Computed values

| formula | symmetry | case | method | remark | result | observed |
|---|---|---|---|---|---|---|
| YGa$_{6}$InN$_{8}$ | No. 12 | at 12 gigapascals | PBE | - | cell volume per atom 10.4 Å^3/atom | - |
| magnesium germanium nitride | No. 156 | - | LDA | - | bulk modulus B$_{0}$ 144 GPa | - |
| diantimony tritelluride | No. 166 | at 3 gigapascals | r²SCAN+rVV10 | - | cell volume per atom 30.6 Å^3/atom | Sb2Te3 (R-3m) at ambient pressure: volume 31.97 Å³/atom (302 K, diffraction) |
| HfGe$_{2}$Si$_{3}$N$_{8}$ | No. 5 | (001) in-plane biaxial strain of -1% | PBEsol | - | cell volume per atom 10.7 Å^3/atom | - |
| Pb2TiSiO6 | P4/mmm | - | PBE | doubtful: it includes the strain energy of another functional's geometry | formation energy -1.99 eV atom⁻¹ | - |
| wolfram | No. 225 | - | EAM (force field) | doubtful: the cell is unstable against strain in DFT | longitudinal sound velocity v$_{l}$ (polycrystalline) 3.858 km s⁻¹; polycrystalline shear wave velocity 1.996 km s⁻¹; θ$_{D}$ from the mean sound velocity 256.2 K | W (Im-3m): longitudinal speed of sound 5.41 km/s (bulk (plate) velocity, drawn), transverse speed of sound 2.89 km/s (polycrystal, 295 K), Debye temperature 383 K (calorimetric, low-temperature limit) |
| beta-Li3PO4 | Pmn21 | +1.6% uniaxial strain along [001] | rSCAN | - | electron effective mass 0.60 mₑ | - |
| GeBi$_{2}$Se$_{4}$ | - | two-dimensional crystal | SCAN | doubtful: the gap is so narrow that the bands may be crossed or inverted | calculated band gap 0.12 eV | - |
| Mn2FeNi | P4/mmm | +1.5% biaxial strain in the (100) plane | PET-MAD-S 1.6 (machine-learned potential) | - | elastic strain energy 4.983 meV atom⁻¹; ⟨σ$_{∥}$⟩ (tension positive) 5.070 GPa | - |
| cubic germanium(II) selenide | - | - | PBEsol | - | bulk modulus B$_{0}$ 68 GPa | GeSe (Pnma): bulk modulus 37.9 GPa |
| GeSn$_{5}$N$_{8}$ | No. 6 | - | PBE | - | cell volume per atom 16.2 Å^3/atom | - |
| ditantalum pentoxide | No. 63 | - | PBE+D3(BJ) | - | calculated smallest direct gap 3.234 eV | Ta2O5 (Amm2): band gap 4.0 eV (powder, diffuse reflectance) |